- molybdenum disulfide (MoS₂), two-dimensional structure, +1.5% biaxial strain in its plane: GGA-PBE me* 0.41 m_e
- Ge₂SSe in Pmn2₁, at 4.5 GPa: rVV10 atomic volume 21.1 Å3/atom
- InYAl₂N₄ in P4̄2m: PET-OMat-S (machine-learned potential) incompressibility 145 GPa
- Cu2SeBr2 in Pmmm: rev-vdW-DF2 density of states N(E) averaged over approximately EF ± 0.2 eV 0.852 states/eV per atom
- ScAlN2 in R3m, +1.5% biaxial strain in the (10-10) plane: mBJ (remark: doubtful: the k-points may have missed a band edge, or a crossing of bands) me* 1.71 m_e
- MgNiO₂ in P3̄m1: rigid-ion Morse (force field) atomic volume 9.4 Å3/atom
- SnSiO4 in Cc: GGA-PBE shortest center-to-vertex distance in the Si coordination polyhedron 1.620 Å, d_max from Si to its first coordination shell 1.649 Å
- Al3CoN in R3m: PET-OMat-S (machine-learned potential) lowest ω_opt(Γ) (< 0 if imaginary) 81.51 cm-1
- tetragonal thallium indium ditelluride in I4/mcm, +4.5% shear strain between [100] and [001]: GLLB-SC directionally averaged hole effective mass (harmonic mean) 0.475 m_e
- K₂NiO₂ in I4/mmm, -1.2% biaxial strain in the (001) plane: GGA-PBEsol net magnetic moment μ 0.40 μB/atom
- B2 YZn in Pm-3m: PET-OMAD-S (machine-learned potential) VRH shear modulus G 30.21 GPa, Young's modulus (Voigt–Reuss–Hill average) 77.47 GPa, c11 82.84 GPa, c12 47.44 GPa, c44 43.23 GPa, νH 0.282; vs lab value: C11 94 GPa, C12 46.5 GPa (single crystal, single-crystal measurement), C44 47.3 GPa (single crystal, single-crystal measurement)
- Pt2Mo-type VNi2 in Immm, at 3 GPa: MEAM (force field) (remark: doubtful: it relaxed to a cell whose proportions differ from the given one's by over 8%) atomic volume 12.0 Å3/atom; vs lab value: VNi2 (Immm) at ambient pressure: volume 11.57 Å³/atom (diffraction)
- CoNiTi2O6 in R3: rigid-ion Morse (force field) atomic volume 10.5 Å3/atom
- Na₂Be₂AsSb in P6̄m2: PBE0@PBE calculated minimum direct band gap 2.270 eV
- Ag₃Cu₅O₄ in C2: r²SCAN me* 1.38 m_e
- LiInOTe in Pmm2: r²SCAN (remark: doubtful: it relaxed to a cell whose proportions differ from the given one's by over 8%) density of states N(E) averaged over approximately EF ± 0.2 eV 0.184 states/eV per atom, Fermi velocity averaged over the Fermi surface 3.988 10⁵ m/s